Relaxed structures from a DFT study of La on Si's site in Si2CN4 (Aea2)

They can include metastable forms and reference structures, such as a clean host or a free molecule. Learned potentials proposed many of the starting structures, and made any amorphous part.

A periodic cell (C12LaN48Si23, charge -2, atomic moments summing to 0.5 μB), relaxed in HSE06 with forces of up to 0.10 eV/Å left:
84
Lattice="10.9346 0 0 5.4673 -6.963 -7.2743 5.4673 6.963 -7.2743" pbc="T T T"
C 16.346 0.024 -14.381
C 10.947 -0.432 -13.331
N 10.852 0.518 -12.619
N 13.693 -1.194 -11.979
N 18.777 1.166 -11.955
C 19.035 -0.008 -11.91
N 19.25 -1.193 -11.826
C 13.67 0.01 -11.841
N 13.647 1.2 -11.661
Si 7.624 -4.132 -9.772
Si 15.88 -2.686 -9.771
Si 13.246 -4.15 -9.673
Si 10.422 -2.826 -9.716
Si 11.514 2.841 -9.725
Si 16.9 2.943 -9.74
Si 8.743 4.126 -9.727
Si 14.193 4.331 -9.747
N 16.236 -1.046 -9.555
N 10.714 -1.168 -9.457
C 10.97 0.012 -9.464
C 16.36 0.143 -9.538
N 16.479 1.338 -9.47
N 11.223 1.189 -9.394
N 17.073 -3.685 -9.202
N 11.669 -3.789 -8.997
N 8.92 -3.294 -8.999
N 14.352 -2.986 -8.992
N 7.491 3.219 -8.966
N 12.998 3.316 -8.972
N 10.244 3.76 -8.97
N 15.723 3.929 -8.977
La 16.314 -5.243 -7.656
Si 11.464 -4.114 -7.319
Si 8.642 -2.994 -7.296
Si 14.195 -2.713 -7.278
Si 7.663 2.732 -7.316
Si 13.167 2.935 -7.312
Si 10.375 4.151 -7.304
Si 15.945 4.173 -7.288
C 8.141 -0.12 -7.164
N 8.048 1.091 -7.169
N 11.118 -5.762 -7.088
N 8.238 -1.315 -7.13
C 13.648 0.106 -7.069
N 13.546 1.306 -7.067
N 10.625 5.811 -7.078
N 13.746 -1.09 -7.018
N 5.584 5.74 -7.024
N 12.955 -3.726 -6.561
N 10.243 -3.154 -6.589
N 11.65 3.274 -6.552
N 8.873 3.717 -6.563
N 14.399 3.884 -6.562
N 7.583 -4.043 -6.549
N 15.603 -3.2 -6.523
N 6.15 3.066 -6.542
Si 7.699 -4.172 -4.891
Si 13.113 -4.114 -4.891
Si 4.941 -2.879 -4.917
Si 10.374 -2.754 -4.922
Si 11.469 2.901 -4.876
Si 8.701 4.156 -4.901
Si 14.238 4.165 -4.878
Si 6.024 2.765 -4.842
N 10.753 -1.106 -4.742
C 10.88 0.088 -4.721
N 11.008 1.284 -4.661
N 5.266 -1.216 -4.628
C 5.454 -0.035 -4.589
N 5.617 1.163 -4.498
N 13.055 3.114 -4.205
N 10.248 3.925 -4.192
N 6.188 -3.771 -4.112
N 11.62 -3.67 -4.136
N 3.435 -3.247 -4.096
N 8.888 -3.107 -4.133
N 7.559 3.115 -4.109
N 4.828 3.812 -4.136
N 2.956 -1.162 -2.271
N 8.289 -1.002 -2.333
C 2.609 -0.017 -2.207
N 2.217 1.13 -2.088
C 8.757 0.098 -1.923
N 8.529 1.366 -1.866

A periodic cell (C12LaN48Si23, charge -3), relaxed in HSE06:
84
Lattice="10.9346 0 0 5.4673 -6.963 -7.2743 5.4673 6.963 -7.2743" pbc="T T T"
C 16.427 0.088 -14.347
C 20.413 -0.292 -13.537
C 19.469 -0.12 -12.301
N 13.307 1.24 -12.02
C 13.634 0.083 -11.923
N 19.081 1.069 -11.901
N 13.913 -1.082 -11.82
N 19.109 -1.256 -11.743
Si 7.76 -4.036 -9.764
Si 13.218 -4.127 -9.714
Si 10.489 -2.796 -9.73
Si 15.965 -2.771 -9.697
Si 11.504 2.874 -9.734
Si 16.998 2.881 -9.671
Si 8.797 4.176 -9.713
C 10.956 0.05 -9.59
N 11.032 1.253 -9.603
Si 14.263 4.148 -9.636
N 10.895 -1.149 -9.538
N 16.151 -1.094 -9.411
C 16.396 0.079 -9.407
N 16.588 1.271 -9.328
N 17.191 -3.721 -9.137
N 13.028 3.126 -8.955
N 11.725 -3.723 -8.944
N 14.47 -3.259 -8.943
N 9.009 -3.146 -8.942
N 7.571 3.271 -8.921
N 10.311 3.845 -8.934
N 15.802 3.899 -8.894
La 5.934 -5.136 -7.296
Si 11.542 -4.063 -7.262
Si 8.843 -2.745 -7.266
Si 13.08 2.667 -7.284
Si 7.744 2.918 -7.258
Si 10.474 4.219 -7.262
N 15.061 -6.365 -7.17
Si 14.288 -2.899 -7.248
C 13.444 -0.135 -7.17
N 13.004 0.988 -7.179
Si 15.806 4.097 -7.161
N 11.014 -5.675 -7.06
N 13.833 -1.26 -7.136
N 8.557 -1.058 -7.143
C 8.366 0.121 -7.094
N 10.869 5.851 -7.059
N 8.195 1.314 -6.995
N 13.033 -3.806 -6.503
N 7.728 -3.645 -6.462
N 15.731 -3.149 -6.477
N 10.398 -3.024 -6.515
N 6.244 3.243 -6.515
N 11.639 3.223 -6.51
N 14.403 3.342 -6.522
N 8.935 3.935 -6.529
N 15.585 5.471 -6.222
Si 14.352 4.242 -4.983
Si 7.765 -3.985 -4.861
Si 4.954 -2.783 -4.88
Si 6.101 2.852 -4.85
Si 13.274 -4.317 -4.847
Si 10.54 -2.786 -4.812
Si 11.571 2.896 -4.807
Si 8.818 4.246 -4.841
N 5.851 1.189 -4.676
C 5.531 0.031 -4.635
C 10.97 0.064 -4.559
N 11.071 1.262 -4.564
N 5.214 -1.123 -4.543
N 10.851 -1.138 -4.494
N 13.147 3.107 -4.179
N 11.732 -3.789 -4.079
N 6.252 -3.631 -4.09
N 3.488 -3.224 -4.062
N 7.611 3.26 -4.106
N 4.858 3.709 -4.075
N 10.33 3.906 -4.128
N 9.037 -3.193 -4.018
N 7.976 1.159 -2.365
N 8.295 -1.214 -2.152
N 2.99 -1.118 -2.236
C 8.165 -0.019 -2.247
C 2.776 0.061 -2.152
N 2.522 1.237 -1.986

A periodic cell (C12LaN48Si23, atomic moments summing to 0.7 μB), relaxed in HSE06 with forces of up to 0.12 eV/Å left:
84
Lattice="10.9346 0 0 5.4673 -6.963 -7.2743 5.4673 6.963 -7.2743" pbc="T T T"
C 16.39 0.008 -14.359
C 10.954 -0.385 -13.417
N 10.988 0.579 -12.718
N 13.74 -1.169 -11.993
C 13.728 0.031 -11.933
C 19.078 -0.012 -11.892
N 18.856 1.17 -11.914
N 19.273 -1.201 -11.835
N 13.736 1.236 -11.84
Si 7.653 -4.117 -9.757
Si 15.906 -2.681 -9.762
Si 13.215 -4.11 -9.701
Si 10.447 -2.817 -9.731
Si 11.498 2.829 -9.709
Si 16.946 2.921 -9.728
Si 8.765 4.174 -9.712
Si 14.21 4.184 -9.72
N 16.056 -1.024 -9.525
C 10.958 0.008 -9.472
C 16.338 0.14 -9.504
N 10.737 -1.177 -9.439
N 11.175 1.19 -9.431
N 16.599 1.308 -9.428
N 17.132 -3.613 -9.153
N 11.682 -3.777 -8.984
N 8.952 -3.272 -8.993
N 13.007 3.223 -8.958
N 7.515 3.268 -8.955
N 10.269 3.793 -8.963
N 15.729 3.879 -8.977
N 14.435 -3.164 -8.94
La 16.295 -5.178 -7.685
Si 11.488 -4.134 -7.308
Si 8.723 -2.865 -7.337
Si 14.224 -2.751 -7.257
Si 7.678 2.791 -7.311
Si 13.174 2.865 -7.283
Si 10.415 4.144 -7.289
Si 15.923 4.171 -7.289
N 11.119 -5.769 -7.099
N 8.23 -1.269 -7.081
N 13.738 -1.146 -7.091
C 8.137 -0.064 -7.135
C 13.657 0.052 -7.078
N 8.046 1.134 -7.148
N 5.436 5.796 -7.124
N 13.565 1.248 -7.019
N 10.72 5.788 -7.031
N 10.242 -3.186 -6.563
N 8.902 3.743 -6.557
N 14.394 3.842 -6.556
N 7.58 -3.925 -6.543
N 12.987 -3.765 -6.548
N 15.656 -3.204 -6.494
N 6.171 3.129 -6.539
N 11.654 3.214 -6.542
Si 13.145 -4.128 -4.866
Si 4.945 -2.845 -4.883
Si 10.41 -2.764 -4.895
Si 6.039 2.793 -4.852
Si 11.482 2.877 -4.859
Si 8.741 4.169 -4.902
Si 14.241 4.153 -4.875
Si 7.707 -4.146 -4.823
N 10.761 -1.117 -4.73
C 10.892 0.077 -4.679
N 5.286 -1.193 -4.604
C 5.492 -0.013 -4.59
N 11.005 1.272 -4.568
N 5.7 1.176 -4.513
N 13.067 3.099 -4.188
N 10.273 3.917 -4.173
N 6.205 -3.744 -4.094
N 11.639 -3.696 -4.127
N 3.442 -3.209 -4.081
N 8.906 -3.108 -4.119
N 7.569 3.169 -4.109
N 4.835 3.809 -4.138
N 2.99 -1.108 -2.243
N 8.302 -1.136 -2.234
C 8.275 0.054 -2.175
C 2.621 0.024 -2.146
N 2.203 1.165 -1.988
N 8.318 1.267 -2.027

A periodic cell (C12LaN48Si23, charge +1, atomic moments summing to 1.3 μB), relaxed in HSE06:
84
Lattice="10.9346 0 0 5.4673 -6.963 -7.2743 5.4673 6.963 -7.2743" pbc="T T T"
C 16.399 0.001 -14.336
C 10.931 -0.362 -13.41
N 10.967 0.636 -12.759
N 13.721 -1.191 -11.976
C 13.72 0.009 -11.929
C 19.087 0.009 -11.881
N 18.877 1.194 -11.905
N 19.278 -1.18 -11.827
N 13.734 1.215 -11.845
Si 15.9 -2.665 -9.769
Si 7.641 -4.101 -9.737
Si 13.212 -4.121 -9.709
Si 10.448 -2.821 -9.719
Si 11.497 2.818 -9.688
Si 16.94 2.933 -9.725
Si 8.765 4.176 -9.708
Si 14.209 4.183 -9.722
N 16.102 -1.02 -9.529
C 10.963 0 -9.45
C 16.343 0.152 -9.506
N 10.763 -1.188 -9.42
N 11.162 1.186 -9.409
N 16.564 1.329 -9.428
N 17.11 -3.604 -9.107
N 11.684 -3.798 -8.981
N 8.949 -3.274 -8.982
N 14.414 -3.131 -8.956
N 13.005 3.231 -8.951
N 7.516 3.273 -8.958
N 10.268 3.803 -8.964
N 15.73 3.903 -8.975
La 16.305 -5.341 -7.829
Si 11.503 -4.157 -7.306
Si 8.74 -2.872 -7.324
Si 14.175 -2.716 -7.3
Si 7.667 2.779 -7.314
Si 13.158 2.896 -7.273
Si 10.396 4.149 -7.282
Si 15.912 4.184 -7.285
N 8 1.115 -7.153
N 11.218 -5.793 -7.065
N 8.243 -1.283 -7.057
C 8.124 -0.08 -7.126
N 5.414 5.819 -7.121
N 13.915 -1.099 -7.044
C 13.706 0.088 -7.049
N 13.504 1.264 -6.996
N 10.644 5.8 -7.022
N 10.261 -3.21 -6.563
N 8.894 3.717 -6.554
N 7.594 -3.949 -6.549
N 13.011 -3.737 -6.539
N 15.614 -3.293 -6.482
N 6.163 3.146 -6.544
N 11.643 3.236 -6.533
N 14.387 3.851 -6.543
Si 10.407 -2.764 -4.899
Si 6.022 2.805 -4.862
Si 11.476 2.878 -4.856
Si 8.726 4.151 -4.9
Si 14.23 4.167 -4.86
Si 7.721 -4.168 -4.823
Si 13.144 -4.116 -4.849
Si 4.979 -2.842 -4.83
N 5.378 -1.211 -4.763
N 10.748 -1.114 -4.754
C 5.513 -0.017 -4.685
C 10.892 0.076 -4.686
N 5.652 1.172 -4.565
N 11.022 1.268 -4.552
N 13.046 3.125 -4.162
N 10.256 3.898 -4.164
N 6.215 -3.763 -4.082
N 11.648 -3.671 -4.121
N 3.46 -3.189 -4.094
N 8.909 -3.121 -4.116
N 7.554 3.142 -4.113
N 4.825 3.807 -4.125
N 2.974 -1.101 -2.262
N 8.301 -1.127 -2.251
C 2.597 0.026 -2.154
C 8.29 0.059 -2.18
N 2.157 1.163 -1.984
N 8.371 1.275 -2.015

A periodic cell (C12LaN48Si23, charge +3), relaxed in DD-RSH-CAM:
84
Lattice="10.9346 0 0 5.4673 -6.963 -7.2743 5.4673 6.963 -7.2743" pbc="T T T"
C 16.354 -0.04 -14.449
C 10.706 -0.101 -13.736
N 13.646 1.218 -12.251
C 13.712 0.026 -12.075
N 13.78 -1.15 -11.904
C 19.122 0.02 -11.901
N 18.827 1.181 -11.932
N 19.404 -1.146 -11.844
N 11.756 3.097 -11.165
Si 13.184 -4.191 -9.796
Si 8.838 4.126 -9.752
Si 7.658 -4.147 -9.702
Si 10.416 -2.775 -9.68
Si 15.918 -2.715 -9.668
Si 16.995 2.88 -9.7
Si 14.25 4.074 -9.609
C 16.383 0.082 -9.453
N 16.623 1.252 -9.497
Si 11.544 2.761 -9.525
N 10.63 -1.155 -9.435
N 16.124 -1.087 -9.363
C 10.935 -0.003 -9.362
N 11.245 1.14 -9.23
N 17.081 -3.784 -9.088
N 14.391 -3.282 -8.965
N 7.569 3.273 -8.964
N 8.953 -3.312 -8.9
N 10.292 3.752 -8.906
N 15.775 3.826 -8.908
N 11.825 -3.518 -8.794
N 13.047 3.173 -8.813
Si 13.291 -2.713 -7.79
N 13.331 -1.135 -7.426
N 10.957 -5.812 -7.344
Si 8.73 -2.715 -7.312
Si 7.706 2.879 -7.291
Si 11.341 -4.228 -7.206
N 8.465 -1.106 -7.17
C 13.421 0.043 -7.183
Si 10.435 4.115 -7.231
Si 15.918 4.171 -7.234
C 8.25 0.075 -7.146
N 8.056 1.243 -7.081
Si 13.187 2.839 -7.145
N 5.379 5.809 -7.103
N 10.818 5.75 -7.018
N 13.522 1.188 -6.893
N 12.869 -3.776 -6.528
N 10.125 -3.262 -6.458
N 6.2 3.201 -6.516
N 8.919 3.803 -6.507
N 14.424 3.796 -6.46
N 11.646 3.169 -6.448
N 6.143 -2.878 -6.335
N 5.139 -5.899 -6.227
N 7.293 -3.324 -6.241
Si 13.19 -4.122 -4.873
Si 6.018 2.807 -4.869
Si 8.752 4.19 -4.853
Si 10.423 -2.796 -4.816
Si 11.474 2.871 -4.765
Si 14.249 4.175 -4.803
Si 7.744 -4.182 -4.688
Si 5.204 -2.862 -4.701
N 10.673 -1.11 -4.714
C 5.563 -0.021 -4.601
C 10.867 0.061 -4.592
N 5.711 1.163 -4.599
N 5.418 -1.213 -4.537
N 11.025 1.24 -4.336
N 3.593 -3.248 -4.18
N 11.718 -3.644 -4.082
N 7.528 3.187 -4.126
N 13.045 3.173 -4.103
N 10.248 3.879 -4.08
N 8.969 -3.226 -3.995
N 4.824 3.744 -4.043
N 3.076 -1.148 -2.343
C 8.099 -0.066 -2.253
N 8.352 -1.216 -2.198
C 2.71 -0.026 -2.245
N 8.053 1.152 -2.197
N 2.244 1.098 -2.09
La 10.629 1.14 -1.426

A periodic cell (C12LaN48Si23, charge +2, atomic moments summing to 0.7 μB), relaxed in DD-RSH-CAM with forces of up to 0.11 eV/Å left:
84
Lattice="10.9346 0 0 5.4673 -6.963 -7.2743 5.4673 6.963 -7.2743" pbc="T T T"
C 16.327 -0.019 -14.464
C 10.9 -0.294 -13.502
N 10.901 0.762 -12.955
C 13.727 0.003 -11.985
N 13.746 1.203 -12.029
N 18.848 1.194 -12.026
N 13.721 -1.192 -11.92
C 19.119 0.026 -11.943
N 19.365 -1.146 -11.85
N 11.794 3.15 -11.155
Si 13.25 -4.209 -9.779
Si 8.834 4.158 -9.773
Si 7.65 -4.15 -9.736
Si 10.405 -2.762 -9.675
Si 15.917 -2.649 -9.733
Si 17.002 2.925 -9.726
Si 14.258 4.102 -9.635
C 16.355 0.139 -9.51
N 16.654 1.292 -9.535
Si 11.553 2.795 -9.538
N 10.607 -1.134 -9.425
N 16.032 -1.013 -9.441
C 10.917 0.022 -9.37
N 11.227 1.168 -9.25
N 17.123 -3.632 -9.141
N 14.414 -3.22 -8.958
N 7.578 3.276 -8.979
N 8.957 -3.346 -8.915
N 10.292 3.791 -8.924
N 15.777 3.832 -8.918
N 11.844 -3.497 -8.809
N 13.057 3.203 -8.823
La 16.123 -5.3 -7.967
Si 13.26 -2.664 -7.822
N 13.251 -1.087 -7.457
N 11.016 -5.805 -7.393
Si 8.598 -2.839 -7.292
Si 7.709 2.817 -7.315
Si 11.334 -4.206 -7.225
N 8.3 -1.205 -7.192
C 8.174 -0.013 -7.188
C 13.38 0.085 -7.205
N 8.056 1.174 -7.153
Si 13.194 2.88 -7.163
Si 10.413 4.132 -7.247
Si 15.945 4.156 -7.245
N 5.413 5.784 -7.097
N 10.71 5.783 -7.001
N 13.516 1.224 -6.91
N 12.876 -3.741 -6.551
N 10.087 -3.288 -6.477
N 6.206 3.15 -6.52
N 11.659 3.234 -6.478
N 8.913 3.748 -6.522
N 14.444 3.807 -6.471
N 5.911 -3.345 -6.39
N 7.273 -3.582 -6.32
Si 13.189 -4.093 -4.889
Si 6.027 2.776 -4.857
Si 8.737 4.168 -4.877
Si 5.228 -2.901 -4.774
Si 10.409 -2.765 -4.85
N 10.673 -1.1 -4.78
Si 11.478 2.879 -4.805
Si 14.262 4.177 -4.814
Si 7.758 -4.171 -4.726
N 5.413 -1.231 -4.71
C 5.555 -0.043 -4.658
C 10.87 0.077 -4.676
N 5.694 1.145 -4.554
N 11.042 1.256 -4.514
N 3.605 -3.246 -4.194
N 11.721 -3.615 -4.109
N 7.552 3.132 -4.119
N 13.059 3.154 -4.141
N 4.843 3.763 -4.052
N 10.251 3.898 -4.123
N 8.976 -3.199 -4.012
N 3.012 -1.12 -2.364
N 8.351 -1.191 -2.213
C 2.61 -0.01 -2.223
C 8.25 -0.023 -2.185
N 2.149 1.112 -2.031
N 8.264 1.201 -2.043

A periodic cell (C12LaN48Si23, charge -1), relaxed in DD-RSH-CAM with forces of up to 0.13 eV/Å left:
84
Lattice="10.9346 0 0 5.4673 -6.963 -7.2743 5.4673 6.963 -7.2743" pbc="T T T"
C 16.376 0.036 -14.39
C 10.91 -0.5 -13.419
N 10.971 0.389 -12.643
N 13.809 -1.138 -11.973
C 19.091 -0.003 -11.953
N 19.267 -1.19 -11.933
C 13.714 0.053 -11.852
N 18.882 1.176 -11.944
N 13.634 1.238 -11.696
Si 7.672 -4.097 -9.768
Si 15.89 -2.742 -9.757
Si 13.181 -4.096 -9.707
Si 10.421 -2.787 -9.727
Si 11.482 2.848 -9.727
Si 16.955 2.865 -9.729
Si 8.743 4.165 -9.697
Si 14.221 4.176 -9.711
N 10.722 -1.141 -9.508
N 16.079 -1.077 -9.546
C 10.938 0.037 -9.517
C 16.374 0.076 -9.535
N 11.149 1.215 -9.451
N 16.662 1.236 -9.48
N 17.131 -3.657 -9.179
N 11.668 -3.722 -8.973
N 8.942 -3.238 -8.974
N 12.978 3.251 -8.962
N 10.249 3.791 -8.955
N 15.716 3.774 -8.966
N 14.414 -3.184 -8.94
N 7.507 3.246 -8.939
La 5.719 -5.025 -7.367
Si 11.479 -4.103 -7.303
Si 8.721 -2.895 -7.282
Si 14.194 -2.752 -7.269
Si 7.687 2.782 -7.293
Si 13.138 2.864 -7.299
Si 15.912 4.102 -7.296
Si 10.4 4.172 -7.292
N 13.691 -1.143 -7.156
N 11.113 -5.748 -7.126
N 8.343 -1.233 -7.105
C 8.205 -0.047 -7.134
C 13.585 0.044 -7.137
N 8.074 1.15 -7.125
N 13.465 1.233 -7.077
N 5.391 5.719 -7.142
N 10.7 5.821 -7.071
N 10.286 -3.135 -6.553
N 14.394 3.768 -6.554
N 7.641 -3.908 -6.5
N 12.975 -3.754 -6.54
N 15.605 -3.107 -6.462
N 6.175 3.108 -6.528
N 11.643 3.256 -6.538
N 8.895 3.767 -6.549
Si 13.149 -4.124 -4.87
Si 4.931 -2.797 -4.856
Si 10.424 -2.765 -4.884
Si 11.479 2.878 -4.867
Si 8.734 4.198 -4.894
Si 14.231 4.152 -4.896
Si 7.731 -4.119 -4.848
Si 6.029 2.815 -4.844
N 10.774 -1.124 -4.662
C 10.929 0.062 -4.678
C 5.475 0.018 -4.557
N 11.077 1.25 -4.641
N 5.253 -1.152 -4.54
N 5.695 1.199 -4.51
N 13.05 3.14 -4.188
N 10.247 3.862 -4.165
N 6.201 -3.721 -4.108
N 11.651 -3.706 -4.115
N 3.435 -3.21 -4.064
N 8.933 -3.121 -4.098
N 7.54 3.221 -4.107
N 4.807 3.807 -4.132
N 2.955 -1.129 -2.238
N 8.391 -1.14 -2.218
C 2.656 0.024 -2.179
C 8.251 0.044 -2.214
N 2.314 1.181 -2.054
N 8.143 1.241 -2.144

A periodic cell (C12LaN48Si23, charge -2, atomic moments summing to 0.5 μB), relaxed in DD-RSH-CAM:
84
Lattice="10.9346 0 0 5.4673 -6.963 -7.2743 5.4673 6.963 -7.2743" pbc="T T T"
C 16.353 0.027 -14.389
C 10.961 -0.461 -13.426
N 10.925 0.501 -12.737
N 13.749 -1.177 -11.955
C 19.078 0.007 -11.952
N 18.838 1.18 -11.965
N 19.284 -1.176 -11.906
C 13.673 0.022 -11.858
N 13.609 1.208 -11.715
Si 7.644 -4.108 -9.766
Si 15.882 -2.705 -9.773
Si 13.241 -4.169 -9.667
Si 10.431 -2.817 -9.716
Si 11.487 2.854 -9.72
Si 16.913 2.913 -9.731
Si 8.723 4.145 -9.702
Si 14.191 4.296 -9.728
N 16.173 -1.059 -9.584
C 16.375 0.113 -9.56
N 10.729 -1.158 -9.498
C 10.954 0.022 -9.505
N 16.576 1.288 -9.492
N 11.175 1.199 -9.443
N 17.097 -3.663 -9.203
N 11.678 -3.763 -8.976
N 8.933 -3.269 -8.986
N 14.388 -3.063 -8.954
N 12.97 3.305 -8.961
N 10.224 3.772 -8.952
N 15.7 3.833 -8.963
N 7.482 3.234 -8.941
La 16.266 -5.137 -7.634
Si 11.464 -4.113 -7.307
Si 8.663 -2.96 -7.286
Si 14.172 -2.706 -7.264
Si 7.666 2.746 -7.299
Si 13.137 2.921 -7.307
Si 15.925 4.103 -7.287
Si 10.369 4.164 -7.29
C 8.187 -0.086 -7.163
N 8.064 1.114 -7.16
N 11.125 -5.765 -7.106
N 8.319 -1.271 -7.139
N 13.705 -1.091 -7.083
C 13.59 0.096 -7.106
N 13.464 1.284 -7.085
N 5.537 5.666 -7.067
N 10.635 5.819 -7.078
N 10.247 -3.166 -6.565
N 14.394 3.815 -6.55
N 7.572 -3.958 -6.535
N 12.949 -3.724 -6.542
N 15.566 -3.148 -6.477
N 6.156 3.051 -6.523
N 11.636 3.283 -6.536
N 8.871 3.732 -6.546
Si 7.684 -4.144 -4.891
Si 13.119 -4.107 -4.874
Si 4.92 -2.844 -4.879
Si 10.374 -2.772 -4.9
Si 11.471 2.886 -4.868
Si 8.703 4.165 -4.886
Si 14.24 4.161 -4.884
Si 6.031 2.77 -4.827
N 10.742 -1.12 -4.72
C 10.903 0.065 -4.715
N 11.071 1.252 -4.674
N 5.228 -1.187 -4.584
C 5.453 -0.02 -4.561
N 5.654 1.165 -4.486
N 13.045 3.151 -4.192
N 10.235 3.877 -4.176
N 6.175 -3.744 -4.101
N 11.625 -3.683 -4.12
N 3.422 -3.232 -4.066
N 8.895 -3.131 -4.111
N 7.548 3.152 -4.09
N 4.816 3.792 -4.126
N 8.305 -1.044 -2.313
N 2.929 -1.149 -2.25
C 2.621 0.003 -2.208
N 2.27 1.157 -2.11
C 8.745 0.074 -1.932
N 8.479 1.33 -1.906

A periodic cell (C12LaN48Si23, charge -3), relaxed in DD-RSH-CAM with forces of up to 0.13 eV/Å left:
84
Lattice="10.9346 0 0 5.4673 -6.963 -7.2743 5.4673 6.963 -7.2743" pbc="T T T"
C 16.427 0.071 -14.363
C 20.446 -0.333 -13.512
C 19.486 -0.116 -12.301
N 13.334 1.234 -12.004
N 13.909 -1.091 -11.877
C 13.642 0.075 -11.942
N 19.114 1.088 -11.941
N 19.107 -1.234 -11.738
Si 7.761 -4.021 -9.776
Si 13.224 -4.114 -9.699
Si 10.485 -2.797 -9.721
Si 15.962 -2.755 -9.712
Si 11.5 2.875 -9.73
Si 16.995 2.883 -9.666
Si 8.785 4.18 -9.697
C 10.963 0.049 -9.591
N 11.079 1.243 -9.599
Si 14.262 4.16 -9.63
N 10.864 -1.142 -9.546
N 16.125 -1.076 -9.462
C 16.39 0.086 -9.45
N 16.602 1.268 -9.367
N 17.204 -3.673 -9.153
N 11.733 -3.707 -8.933
N 14.484 -3.257 -8.929
N 9.016 -3.167 -8.928
N 13.01 3.172 -8.943
N 7.555 3.282 -8.908
N 10.291 3.819 -8.927
N 15.787 3.876 -8.878
La 5.929 -5.052 -7.313
Si 11.55 -4.074 -7.259
Si 8.851 -2.76 -7.256
Si 13.07 2.68 -7.285
Si 7.727 2.892 -7.255
Si 10.455 4.204 -7.262
Si 14.27 -2.869 -7.241
N 13.782 -1.248 -7.173
C 13.423 -0.119 -7.206
N 13.013 1.005 -7.221
N 15.166 -6.431 -7.139
N 11.076 -5.703 -7.084
N 8.593 -1.069 -7.143
C 8.366 0.098 -7.112
Si 15.794 4.047 -7.15
N 10.807 5.845 -7.073
N 8.159 1.28 -7.038
N 13.03 -3.791 -6.497
N 10.39 -3.071 -6.5
N 6.237 3.217 -6.495
N 11.634 3.234 -6.508
N 14.392 3.318 -6.509
N 8.929 3.887 -6.523
N 7.737 -3.633 -6.43
N 15.696 -3.109 -6.447
N 15.531 5.394 -6.18
Si 14.364 4.271 -4.996
Si 4.946 -2.765 -4.854
Si 13.278 -4.307 -4.845
Si 7.771 -3.993 -4.84
Si 10.538 -2.784 -4.81
Si 6.094 2.848 -4.826
Si 11.575 2.904 -4.809
Si 8.807 4.228 -4.847
C 5.538 0.036 -4.6
C 10.982 0.066 -4.588
N 5.854 1.189 -4.63
N 11.115 1.256 -4.583
N 5.227 -1.114 -4.519
N 10.835 -1.127 -4.539
N 13.139 3.144 -4.178
N 11.736 -3.77 -4.067
N 6.246 -3.641 -4.089
N 7.6 3.27 -4.086
N 4.848 3.701 -4.059
N 10.313 3.888 -4.128
N 3.485 -3.219 -4.044
N 9.043 -3.198 -4.002
N 8.001 1.177 -2.327
N 8.348 -1.185 -2.178
N 2.984 -1.112 -2.222
C 8.2 0.003 -2.241
C 2.756 0.062 -2.164
N 2.491 1.234 -2.027

A periodic cell (C12LaN48Si23, atomic moments summing to 0.7 μB), relaxed in DD-RSH-CAM:
84
Lattice="10.9346 0 0 5.4673 -6.963 -7.2743 5.4673 6.963 -7.2743" pbc="T T T"
C 16.386 0.017 -14.378
C 10.964 -0.427 -13.48
N 11.04 0.537 -12.796
N 13.787 -1.157 -11.982
N 19.316 -1.184 -11.901
C 13.729 0.037 -11.937
C 19.111 -0.002 -11.937
N 13.7 1.237 -11.859
N 18.884 1.174 -11.948
Si 15.905 -2.699 -9.758
Si 7.661 -4.103 -9.748
Si 13.209 -4.105 -9.689
Si 10.446 -2.804 -9.729
Si 11.479 2.842 -9.707
Si 16.95 2.889 -9.721
Si 8.747 4.177 -9.693
Si 14.213 4.171 -9.701
N 16.055 -1.043 -9.551
N 10.731 -1.159 -9.479
C 10.953 0.02 -9.506
C 16.359 0.109 -9.53
N 11.172 1.197 -9.466
N 16.651 1.264 -9.465
N 17.14 -3.611 -9.151
N 11.686 -3.746 -8.966
N 8.958 -3.255 -8.977
N 15.712 3.799 -8.958
N 14.447 -3.19 -8.916
N 12.978 3.25 -8.947
N 7.504 3.268 -8.937
N 10.247 3.785 -8.946
La 16.278 -5.12 -7.658
Si 11.489 -4.13 -7.298
Si 8.755 -2.833 -7.327
Si 7.678 2.797 -7.296
Si 13.144 2.867 -7.281
Si 15.911 4.112 -7.281
Si 10.402 4.158 -7.28
Si 14.206 -2.737 -7.246
N 11.139 -5.77 -7.119
N 8.286 -1.24 -7.075
N 13.728 -1.135 -7.125
C 8.167 -0.044 -7.13
C 13.611 0.053 -7.112
N 8.047 1.145 -7.142
N 13.479 1.238 -7.06
N 5.394 5.731 -7.147
N 10.695 5.806 -7.055
N 7.595 -3.876 -6.521
N 12.975 -3.744 -6.533
N 10.249 -3.195 -6.544
N 15.623 -3.17 -6.464
N 6.177 3.115 -6.517
N 11.644 3.244 -6.526
N 8.899 3.744 -6.539
N 14.393 3.781 -6.541
Si 13.145 -4.125 -4.86
Si 4.924 -2.825 -4.859
Si 10.412 -2.773 -4.879
Si 11.483 2.873 -4.854
Si 14.24 4.148 -4.877
Si 8.738 4.173 -4.887
Si 7.706 -4.137 -4.799
Si 6.038 2.792 -4.835
N 10.742 -1.124 -4.715
C 10.91 0.061 -4.685
N 5.26 -1.176 -4.58
C 5.491 -0.007 -4.574
N 11.064 1.247 -4.601
N 5.727 1.171 -4.508
N 13.052 3.136 -4.17
N 10.254 3.872 -4.155
N 6.199 -3.723 -4.089
N 11.646 -3.697 -4.11
N 3.431 -3.208 -4.058
N 8.915 -3.126 -4.093
N 7.556 3.194 -4.089
N 4.821 3.788 -4.124
N 2.962 -1.108 -2.231
N 8.372 -1.132 -2.232
C 8.293 0.05 -2.184
C 2.625 0.03 -2.15
N 2.237 1.177 -2.006
N 8.29 1.26 -2.047
